DFT results

We ran DFT (r2SCAN) on GdFeO3-type BaS₃Zr (under biaxial strain of +1% in the (100) plane) (remark: doubtful) and found that its mean electronic relative permittivity is 6.619 and its long-wavelength refractive index (mean over directions) is 2.573.
We ran DFT-PBE on Cd2SeS (Pmn21) (+0.5% biaxial strain in the (001) plane) (remark: doubtful) and found that its mean electronic relative permittivity is 7.494 and its long-wavelength refractive index (mean over directions) is 2.737. In the lab, Cd2SeS (alloy, P63mc) shows a refractive index of 2.35 (film, transmission).
We ran DFT-PBEsol on trigonal Be₂Cd₂Se₃Te (P3m1, #156) (remark: doubtful) and found that its mean electronic relative permittivity is 7.226 and its long-wavelength refractive index (mean over directions) is 2.688.
When LiH (Fm-3m) is calculated with DFT-PBEsol, the mean electronic relative permittivity is 4.717, the long-wavelength refractive index (mean over directions) is 2.172 and the birefringence (extraordinary less ordinary index) is 0.000. Experiment gives it an electronic permittivity of 3.6 (NaCl type, infrared reflectivity oscillator fit) and a refractive index of 1.9847 (at 589.2 nm, 298 K, prism refraction).
We ran DFT-PBEsol on trigonal Cu₂GaO₄Y (P-3m1, #164) (remark: doubtful) and found that its mean electronic relative permittivity is 5.702 and its long-wavelength refractive index (mean over directions) is 2.388.
When monoclinic LiPSe₂ (Cc, #9) is calculated with DFT-PBE (remark: doubtful), the mean electronic relative permittivity is 9.089 and the long-wavelength refractive index (mean over directions) is 3.015.
We ran DFT (LDA) on trigonal Ga₂N₃Y (P-3m1, #164) (remark: doubtful) and found that its mean electronic relative permittivity is 9.523 and its long-wavelength refractive index (mean over directions) is 3.086.
We ran DFT-PBEsol on tetragonal AsMgNa (P4/nmm, #129) (under biaxial strain of -2.25% in the (001) plane) (remark: doubtful) and found that its mean electronic relative permittivity is 8.210.
When monoclinic ordered AlAs₀.₇₅Sb₀.₂₅ (Cm, #8) is calculated with DFT-PBEsol (remark: doubtful), the mean electronic relative permittivity is 10.36 and the long-wavelength refractive index (mean over directions) is 3.219.
We ran r2SCAN+D4 on tetragonal AlF₄K (I-4m2, #119) (shear strain of +4.5% between the [100] and [001] directions) and found that its mean electronic relative permittivity is 1.770.
When CoAlO3 (R-3) (at 9 GPa) is calculated with DFT-PBEsol (remark: doubtful), the mean electronic relative permittivity is 7.744 and the long-wavelength refractive index (mean over directions) is 2.783.
We ran DFT-PBE on chalcopyrite AgGaS2 (I-42d) (started as Cc) (remark: doubtful) and found that its mean electronic relative permittivity is 7.234 and its long-wavelength refractive index (mean over directions) is 2.690. Experiment gives AgGaS2 (I-42d) an electronic permittivity of 5.7 (chalcopyrite) and a refractive index of 2.32 (chalcopyrite).
We ran PBE+D3(BJ) on 2H-Se₂W (+2.4% equibiaxial strain in (0001), other strain components zero) (remark: doubtful) and found that its mean electronic relative permittivity is 13.13.
When tetragonal AlNbO₆Pb₂ (P4/mmm, #123) is calculated with DFT (LDA) (remark: doubtful), the mean electronic relative permittivity is 7.156.
When tetragonal GaN₃Y₂ (I4/mmm, #139) is calculated with DFT-PBEsol (remark: doubtful), the mean electronic relative permittivity is 11.72.
We ran DFT-PBEsol on TeSe5 (P1) (-2% uniaxial strain along [001]) (remark: doubtful) and found that its mean electronic relative permittivity is 30.55 and its long-wavelength refractive index (mean over directions) is 5.527.
When InAl2GaO6 (R3) (+3% biaxial strain in the (0001) plane, other dimensions held) is calculated with BLYP+D3(BJ), the mean electronic relative permittivity is 4.168, the long-wavelength refractive index (mean over directions) is 2.041 and the birefringence (extraordinary less ordinary index) is -0.066.
We ran DFT-PBE on hexagonal La2O3 (P-3m1) and found that its mean electronic relative permittivity is 4.823, its long-wavelength refractive index (mean over directions) is 2.196 and its birefringence (extraordinary less ordinary index) is -0.018. When it is measured, the electronic permittivity is 4 (refractive index squared) and the refractive index is 1.89 (at 2000 nm).
We ran DFT-PBEsol on cubic AgCl₆Cs₂Y (Fm-3m, #225) and found that its mean electronic relative permittivity is 3.317, its long-wavelength refractive index (mean over directions) is 1.821, its birefringence (extraordinary less ordinary index) is 0.000 and its lowest optical phonon at the zone centre (negative if imaginary) is 10.11 cm⁻¹.
When wurtzite GaP (P6₃mc, #186) (uniaxial strain ∥ [11-20]: +1.6%) is calculated with DFT-PBEsol (remark: doubtful), the mean electronic relative permittivity is 10.46 and the long-wavelength refractive index (mean over directions) is 3.233. In experiments on unstrained GaP (F-43m), the refractive index is 3.45 (300 K). In experiments on unstrained GaP (zincblende, F-43m), the electronic permittivity is 9.036.
We ran DFT-PBE on rock-salt PbTe (Fm-3m, #225) (remark: doubtful) and found that its mean electronic relative permittivity is 26.95 and its long-wavelength refractive index (mean over directions) is 5.191. As measured, PbTe (Fm-3m) has an electronic permittivity of 33 (cubic) and a refractive index of 5.48 (at 18520 nm).
When LiCuS (P63/mmc) (+3% biaxial strain in the (0001) plane) is calculated with DFT (r2SCAN) (remark: doubtful), the mean electronic relative permittivity is 7.325 and the long-wavelength refractive index (mean over directions) is 2.707.
When tetragonal In₂Te₅ (I4/m, #87) (uniaxial strain ∥ [001]: +0.75%) is calculated with DFT-PBEsol (remark: doubtful), the mean electronic relative permittivity is 16.16 and the long-wavelength refractive index (mean over directions) is 4.020.
When orthorhombic perovskite BaO₃Ti is calculated with DFT (LDA), the mean electronic relative permittivity is 5.627 and the long-wavelength refractive index (mean over directions) is 2.372. In experiments on it, the refractive index is 2.395 (orthorhombic, at 589 nm, least principal value). In experiments on BaO3Ti (tetragonal perovskite, P4mm), the electronic permittivity is 5.3 (single crystal, ellipsometry).